DFT results

[DFT (r2SCAN)] tetragonal calcium zirconium nitride CaZrN2 in P4/mmm, ordering with P2/m symmetry, 67% of pairs unlike: average volume per atom = 13.0 Å3/atom
[DFT (PBEsol)] tetragonal lithium lutetium chloride LiLuCl4 in I41/a: average volume per atom = 21.2 Å3/atom
[DFT (r2SCAN)] monoclinic indium aluminum gallium antimonide InAl2Ga2Sb5 in Cc: average volume per atom = 30.3 Å3/atom
[DFT (r2SCAN)] trigonal Na2TeF6 in P312: average volume per atom = 14.8 Å3/atom
[DFT (r2SCAN)] cubic AgBC4N4 in P-43m: average volume per atom = 18.9 Å3/atom
[DFT (PBEsol)] cubic magnesium nickel phosphide Mg3Ni3P4 in P-43m: average volume per atom = 15.9 Å3/atom
[DFT (PBEsol)] tetragonal GdBi2O4Cl in P4/mmm: average volume per atom = 16.6 Å3/atom [measured: volume = 16.75 Å³/atom (diffraction)]
[DFT (PBEsol)] cubic intermetallic YPdAu4 in F-43m: average volume per atom = 18.6 Å3/atom
[rev-vdW-DF2] Ti2Pt3S4Se6 in P3m1: average volume per atom = 20.6 Å3/atom
[DFT (PBEsol)] monoclinic Fe2Ni4SeS3 in Cm: average volume per atom = 12.1 Å3/atom
[DFT (r2SCAN)] rhombohedral Ga3Al5As3Sb5 in R3m: average volume per atom = 26.8 Å3/atom
[MACE-MPA-0 (machine-learned potential)] MoRh in Amm2: average volume per atom = 14.9 Å3/atom